| compound | symmetry | case | expt. | method | remark | result |
|---|---|---|---|---|---|---|
| trigonal Ti4TaCrSi4 | #156 | - | - | r2SCAN | doubtful | volume 17.8 Å³/atom |
| orthorhombic FeSiO3 | #51 | - | - | rev-vdW-DF2 | doubtful: it relaxed to a cell whose proportions differ from the given one's by over 8% | calculated band gap 0.00 eV |
| V6IrCo | I4/mmm | - | - | PBEsol | - | calculated band gap 0.00 eV |
| trigonal HfSn4Se10 | #164 | +1% biaxial (0001) strain at constant perpendicular cell length | - | LDA | - | hole mass (harmonic mean over directions) 0.701 m_e |
| Cs3NbO4 | Imm2 | +1.5% biaxial strain in the (001) plane | - | PBEsol | - | calculated band gap 3.48 eV |
| monoclinic ordered Zr0.5Ti0.5Se2 | #10 | -3% [010] uniaxial strain, lateral dimensions fixed | - | LDA | - | calculated band gap 0.00 eV |
| TaAlGe | I4mm | - | - | PBEsol | - | formation energy -0.14 eV/atom |
| orthorhombic ordered MoS0.5Se1.5 | #25 | - | - | LDA | doubtful: it includes the strain energy of another functional's geometry | energy relative to the P21/m order 0.967 meV/atom |
| rhombohedral BaCa2Al2Ga2 | #166 | - | - | PET-OMat-S (machine-learned potential) | - | volume 27.8 Å³/atom |
| In7Te10 | R32 | +1.5% biaxial strain in the (0001) plane, other dimensions held | - | r2SCAN | - | mean distance to the nearest neighbour 2.795 Å; shortest distance from Te to its first shell of neighbours 2.744 Å; longest distance from Te to its first shell of neighbours 2.877 Å |
| monoclinic Zr3Nb2C4 | #12 | - | - | MS-B86bl | - | calculated band gap 0.00 eV |
| diamond-cubic Ge | Fd-3m | - | Poisson's ratio 0.207 (isotropic average of measured elastic constants) | r2SCAN | doubtful | Poisson's ratio (Hill average) 0.196 |
| Ni2CoCuIn2 | P3m1 | +3% biaxial strain in the (0001) plane, other dimensions held | - | PBEsol | - | density of states within about 0.2 eV of the Fermi level 0.700 states/eV per atom; spin polarisation near the Fermi level -16.76 %; largest spin moment on one atom 0.845 μB; mean in-plane stress, positive in tension 9.539 GPa |
| orthorhombic AtBr2F | #36 | - | - | HSE06+D3 | doubtful: it relaxed to a cell whose proportions differ from the given one's by over 8% | calculated smallest direct gap 2.328 eV; hole mass (harmonic mean over directions) 1.807 m_e |
| trigonal Cd3SeTe2 | #164 | - | - | r2SCAN | without LO-TO splitting | highest zone-center phonon 140 cm-1 |
| orthorhombic SnPbGe4Si10 | #38 | +1.5% biaxial (010) strain at constant perpendicular cell length | - | r2SCAN | - | hole mass (harmonic mean over directions) 0.148 m_e; energy relative to the unstrained cell 5.956 meV/atom; mean in-plane stress, positive in tension 2.831 GPa |
| monoclinic SrScAgTe3 | #12 | - | - | WC | - | volume 29.2 Å³/atom |
| rhombohedral Fe3Cu2 | #166 | - | - | MACE-MPA-0 (machine-learned potential) | not the ground state | volume 11.9 Å³/atom |
| cubic SnSe2 | #205 | - | SnSe2 (P-3m1): formation enthalpy -124.7 kJ/mol (298 K) | SevenNet-l3i5 (machine-learned potential) | doubtful: it includes the strain energy of another functional's geometry | formation energy -0.20 eV/atom |
| orthorhombic AgSbSe | #62 | - | - | optB88-vdW | doubtful: it includes the strain energy of another functional's geometry | formation energy 0.03 eV/atom |
| Ti3IrPt2Si3 | P3m1 | - | - | rMS-RPBEl | doubtful: the average over energy may be far from the value at the Fermi level itself, and can even change the other way | density of states within about 0.2 eV of the Fermi level 0.487 states/eV per atom |
| Ca2In6Cd | P-3m1 | - | - | PBEsol | - | lowest optical phonon at the zone centre (negative if imaginary) 31.42 cm⁻¹ |
| tetragonal CaCrRh2 | #123 | at 12 gigapascals | - | OFR2 | - | volume 14.8 Å³/atom |
| monoclinic Pb4AtI7 | #8 | - | - | HSE12 | - | calculated band gap 3.04 eV |